DFT results

| compound | space group | case | experiment | method | remark | result |
|---|---|---|---|---|---|---|
| PtBiSe | #198 | (001)-oriented surface, 9.7-Å-thick slab | - | r2SCAN+SOC | - | density of states within about 0.2 eV of the Fermi energy 0.401 states/eV per atom |
| Pb2OF2 | #137 | (100)-oriented surface, 16.3-Å-thick slab | - | HSE | - | calculated smallest direct gap 4.329 eV |
| BaGeAs2O8 | C2/m | neutral O vacancy (site 2 of 3), 36-atom cell | - | HSE | - | calculated largest gap near EF 4.570 eV; calculated HOMO-LUMO gap 4.570 eV |
| FeCoHfSi2 | I-4m2 | (100) surface, 5.6 Å film | - | HSE | doubtful: it includes the strain energy of another functional's geometry | E_surf 2.95 J m⁻² |
| Ga5N2As2Sb | #160 | (11-20)-oriented surface, 3.7-Å-thick slab | - | TM | - | valence band maximum below the vacuum level 5.34 eV |
| ordered PbSe0.5Te0.5 | #59 | (100)-oriented surface, 8.8-Å-thick slab | bulk PbSe0.5Te0.5 (alloy, Fm-3m): band gap = 0.3 eV (300 K, optical gap) | r²SCAN | - | calculated smallest direct gap 1.116 eV |
| HfZrAg | #107 | (110)-oriented surface, 11.3-Å-thick slab | - | HSE | doubtful: it includes the strain energy of another functional's geometry | E_surf 2.00 J m⁻² |
| Pb3Zn2S5 | #8 | neutral sulfur-on-lead antisite defect (S_Pb) (site 3 of 3), cell size N_atoms = 30 | - | ωB97X | - | calculated largest gap near EF 5.869 eV; calculated HOMO-LUMO gap 5.869 eV |
| Zr4GeC2As | #187 | (11-20)-oriented surface, 6.7-Å-thick slab | - | GGA-PBEsol | - | E_surf 2.12 J m⁻² |
| Ni4AuGa3 | #123 | neutral gold-on-nickel antisite defect (Au_Ni), 32-atom supercell, referenced to the pure elements | - | HSE | doubtful: it includes the strain energy of another functional's geometry | formation energy E_f 1.11 eV |
| delafossite AgInO2 | R-3m | Ti substituting for In, 1 in 7 | undoped AgInO2 (α, delafossite, R-3m): band gap = 1.9 eV | GGA-PBEsol | - | calculated largest gap near EF 0.537 eV; calculated HOMO-LUMO gap 0.000 eV |
| Cs2PdH2 | #58 | (001)-oriented surface, 8.1-Å-thick slab | - | r2SCAN+SOC | - | CBM depth below vacuum 1.09 eV |
| Hf2TiCu4Si4 | #12 | neutral titanium-on-copper antisite defect (Ti_Cu), cell size N_atoms = 33 | - | r2SCAN+SOC | - | density of states within about 0.4 eV of the Fermi energy 0.419 states/eV per atom |
| Sc4Ru3Fe | #139 | (100)-oriented surface, 11.2-Å-thick slab | - | r2SCAN+rVV10 | - | density of states within about 0.2 eV of the Fermi energy 0.617 states/eV per atom; maximum local spin moment 3.154 μ_B |
| Zn5TeS2Se2 | #1 | - | - | WC | - | electron effective mass 0.11 m0 |
| LaPtAs | #109 | (110)-oriented surface, 8.9-Å-thick slab | - | HSE | - | valence band maximum below the vacuum level 3.85 eV |
| LaZnPS | #166 | - | - | SG4 | - | calculated band gap Eg 0.19 eV |
| Ti2WCr3 | #123 | - | - | r²SCAN | - | speed of sound (shear waves, polycrystal) 2.813 km/s; Debye characteristic temperature from elastic data 386.2 K |
| Ir2Co | - | slab model of the (110) surface, parent-cubic {100} orientation, thickness of about 9 Å, with replacement of the outermost cobalt by rhodium | - | HSE | doubtful | work function φ 5.36 eV |
| Ta4Pt | #87 | neutral tantalum-on-platinum antisite defect (Ta_Pt), cell size N_atoms = 25 | - | rVV10 | - | density of states within about 0.4 eV of the Fermi energy 0.785 states/eV per atom |
| Ti4Fe2PdPtSb4 | #82 | - | - | MACE-MPA-0 (machine-learned potential) | - | shear modulus (VRH average) 49.63 GPa; polycrystalline Young's modulus (Hill) 134.1 GPa; highest Γ-point phonon frequency of the simulation cell 246.7 cm-1; excess enthalpy over a mechanical mixture of I-42d Ti2FePtSb2 and I-42d Ti2FePdSb2 0.470 meV atom⁻¹; Poisson's ratio (Voigt–Reuss–Hill average) 0.351; longitudinal sound speed in the polycrystalline material 5.081 km/s |
| Nb2O5 (niobium(V) oxide) | #2 | germanium substituting for niobium (Ge_Nb), 1 in every 8 substituted | - | GGA-PBEsol | doubtful: it relaxed to a cell whose proportions differ from the given one's by over 8% | substitution energy E_sub 6.01 eV |
| Mg2CdZnSe4 | #121 | (100)-oriented surface, 14.8-Å-thick slab | - | HISS | - | CBM depth below vacuum 5.15 eV |
| Ba2CN2Br2 | C2/m | - | - | PET-MAD-S 1.6 (machine-learned potential) | - | compression modulus 35 GPa |